Crystal, Symmetry, Case, Functional, V/N [Å^3/atom], lab value
AgLiS, F-43m, -, HSEsol, 17.2, -
MgCdSeS, Pmm2, -2.25% biaxial strain in the (001) plane, r²SCAN+D4, 19.6, -
FGaLi2O2, P-3m1, -, LAK, 8.7, -
As2AuGe, C2/m, +2% biaxial strain parallel to (100), r²SCAN+SOC, 20.8, -
Ba3O6Se, R-3, -, GGA-PBEsol, 15.5, -
antiperovskite CNi3Zn, -, +0.8% biaxial strain parallel to (001), GGA-PBEsol, 10.4, -
BaLaP2Pd2, P-3m1, -, r²SCAN+SOC, 22.8, -
fluorite-type O2Si, -, -, r²SCAN, 7.8, O2Si (P3121): volume 12.58 Å³/atom (diffraction)
AgAsCu2Te4, I-42m, -, GGA-PBEsol, 27.2, -
N3Nb2Ta, P31m, -, PET-OMAD-S (machine-learned potential), 12.8, -
CSi3Sn4, P3m1, -, PET-OMAD-S (machine-learned potential), 24.0, -
α-MgCl2, R-3m, -, r²SCAN+rVV10, 22.0, volume 21.88 Å³/atom (diffraction)
FrN2Nb, Fd-3m, -, PET-MAD-S 1.6 (machine-learned potential), 22.4, -
ramsdellite-type O2Ti, -, +1.2% biaxial strain parallel to (100), PET-OMAD-S (machine-learned potential), 11.5, unstrained O2Ti (Pnma): volume 11.43 Å³/atom (diffraction)
FeB-type HfSi, -, +1.5% biaxial strain parallel to (100), HSE, 17.3, unstrained HfSi (Pnma): volume 16.97 Å³/atom (diffraction)
zinc-blende PbTe, -, -, LDA, 44.6, PbTe (Fm-3m): volume 33.60 Å³/atom (diffraction)
HgMgSeTe3Zn2, Pm, -, MACE-MPA-0 (machine-learned potential), 31.0, -
CuInSc2, P4/mmm, pressurized to 1 GPa, HSE, 19.7, -
HgF, I4/mmm, at 2 GPa, r²SCAN+D3(BJ), 17.3, HgF (I4/mmm) at ambient pressure: volume 18.25 Å³/atom (diffraction)
ZrCuAg2, I4/mmm, -, BEEF-vdW, 18.0, -
Sc2LaSi6, P6/mmm, -, r²SCAN, 18.5, -
Se4TiZr, P2/m, -, HSE06+D3(BJ), 22.0, volume 23.13 Å³/atom (diffraction)
HfP2V3, I4mm, +0.75% biaxial strain parallel to (110), r²SCAN+SOC, 14.1, -
BrLuO, P4/nmm, -, PET-MAD-S 1.6+D3(BJ) (machine-learned potential), 19.1, "volume 19.73 Å³/atom (293 K, diffraction)"